Computed values

Crystal	Space group	Method	Result	lab value
CaRh₄Y	F4̄3m, No. 216	r²SCAN	crystal density 8.53 g/cc; ΔE vs. competing phases -7 meV per atom; energy of cohesion 5.28 eV/atom; density of states at the Fermi level 0.66 per eV per atom	-
AuInSnTe4	I-4	HSE06	calculated E_g 0.87 eV	-
MgZn2O3	Imm2	HSE06	calculated E_g 3.21 eV	MgZn2O3 (alloy, P63mc): band gap 3.99 eV (film, optical transmission)
diphosphorus trisulfide	P2₁/c, No. 14	r2SCAN+rVV10	ΔH_f -0.18 eV/atom	P2S3 (phase not stated): formation enthalpy -19.2 kcal/mol (298 K)